Relaxed structures from a DFT study of SiGe (F-43m) with O on 1.56% of the Ge sites (3.7×10²⁰ cm⁻³); ordered alloy, periodic array of neutral dopants, at the undoped r2SCAN lattice

They can include metastable forms, forms that only their symmetry keeps from distorting, and reference structures, such as a clean host or a free molecule. Many lattices were held, and may come from another functional.

A doped cell (63 Ge, 1 O and 64 Si atoms), relaxed in r2SCAN on the undoped crystal's lattice:
128
Lattice="0 11.0936 11.0936 11.0936 0 11.0936 11.0936 11.0936 0" pbc="T T T"
Si 9.962 9.605 1.132
Si 1.157 1.566 1.157
Si 4.163 4.189 1.395
Si 6.949 6.913 1.394
Ge 2.595 0.045 2.595
Ge 8.488 11.038 2.606
Ge 5.526 2.769 2.768
Ge 5.569 8.322 2.765
Si 4.083 1.372 4.083
Si 9.699 6.913 4.145
Si 7.001 9.715 4.093
Si 12.464 9.711 4.101
Si 9.717 12.467 4.107
Si 6.921 4.136 4.173
Si 1.395 4.189 4.163
Si 4.171 6.954 4.171
Ge 5.547 0.03 5.547
Ge 2.768 2.769 5.526
Ge 5.547 5.547 5.547
Ge 8.328 8.322 5.524
Ge 5.547 11.067 5.547
Ge 11.095 11.091 5.515
Ge 8.326 2.769 5.568
Ge 2.765 8.322 5.569
Si 4.173 4.136 6.921
Si 9.699 4.189 6.931
Si 1.394 6.913 6.949
Si 6.922 6.954 6.922
Si 12.485 6.975 6.903
Si 9.705 9.717 6.915
Si 15.267 9.714 6.92
Si 6.922 12.472 6.922
Si 12.483 12.468 6.914
Si 9.703 15.212 6.905
Si 7.011 1.372 7.011
Si 4.093 9.715 7.001
Ge 5.568 2.769 8.326
Ge 11.126 2.851 8.313
Ge 8.316 5.58 8.316
Ge 13.896 5.62 8.291
Ge 5.524 8.322 8.328
Ge 11.094 8.341 8.308
Ge 8.311 11.09 8.311
Ge 13.877 11.094 8.31
Ge 11.093 13.843 8.307
Ge 8.291 16.568 8.291
Ge 13.871 16.604 8.316
Ge 11.071 19.355 8.351
Ge 8.498 0.045 8.498
Ge 2.606 11.038 8.488
Si 6.931 4.189 9.699
Si 12.512 4.255 9.675
Si 4.145 6.913 9.699
Si 9.703 6.965 9.703
Si 15.284 6.975 9.702
Si 6.915 9.717 9.705
Si 12.486 9.717 9.701
Si 18.086 9.711 9.723
Si 4.107 12.467 9.717
Si 9.701 12.468 9.701
Si 15.273 12.468 9.704
Si 6.905 15.212 9.703
Si 12.483 15.218 9.704
Si 9.677 17.93 9.677
Si 9.937 1.566 9.937
Si 1.132 9.605 9.962
O 11.094 1.164 11.094
Ge 8.313 2.851 11.126
Ge 13.874 2.851 11.061
Ge 11.094 5.587 11.094
Ge 8.308 8.341 11.094
Ge 13.879 8.341 11.093
Ge 5.515 11.091 11.095
Ge 11.094 11.092 11.094
Ge 16.672 11.091 11.092
Ge 8.307 13.843 11.093
Ge 13.88 13.843 11.094
Ge 11.094 16.596 11.094
Ge 16.634 16.646 11.106
Ge 8.351 19.355 11.071
Ge 13.836 19.355 11.116
Si 9.675 4.255 12.512
Si 6.903 6.975 12.485
Si 12.484 6.965 12.484
Si 4.101 9.711 12.464
Si 9.701 9.717 12.486
Si 15.272 9.717 12.482
Si 6.914 12.468 12.483
Si 12.486 12.468 12.486
Si 18.08 12.467 12.47
Si 9.704 15.218 12.483
Si 15.282 15.212 12.484
Si 12.51 17.93 12.51
Ge 11.116 19.355 13.836
Ge 11.061 2.851 13.874
Ge 8.291 5.62 13.896
Ge 13.872 5.58 13.872
Ge 11.093 8.341 13.879
Ge 8.31 11.094 13.877
Ge 13.877 11.09 13.877
Ge 11.094 13.843 13.88
Ge 16.677 13.834 13.874
Ge 8.316 16.604 13.871
Ge 13.896 16.568 13.896
Ge 16.601 19.446 13.872
Si 9.702 6.975 15.284
Si 6.92 9.714 15.267
Si 12.482 9.717 15.272
Si 9.704 12.468 15.273
Si 15.266 12.472 15.266
Si 12.484 15.212 15.282
Si 18.03 15.261 15.25
Si 15.25 18.019 15.25
Ge 19.407 13.834 16.603
Ge 11.106 16.646 16.634
Ge 16.64 16.641 16.64
Ge 22.174 16.646 16.647
Ge 13.872 19.446 16.601
Ge 11.092 11.091 16.672
Ge 13.874 13.834 16.677
Ge 19.409 19.446 16.68
Si 15.25 15.261 18.03
Si 18.031 18.019 18.031
Si 9.723 9.711 18.086
Si 12.47 12.467 18.08
Ge 16.603 13.834 19.407
Ge 16.68 19.446 19.409
Ge 16.647 16.646 22.174
